{"formula": "2H-MoSSe", "sg": "P63mc", "case": "under +1.5% of biaxial strain in the (0001) plane", "observed": "MoSSe (P3m1): optical gap 1.78 eV (film, 1 layer, 0 K, photoluminescence of the neutral exciton)", "xc": "DFT-LDA", "computed largest gap near EF [eV]": 0.595, "computed E_gap (HOMO-LUMO) [eV]": 0.595}
{"formula": "In4TeSeS2", "sg": "Cm", "case": "sheet, 2 layers", "xc": "rev-vdW-DF2", "remark": "doubtful", "electron affinity χ [eV]": 4.6}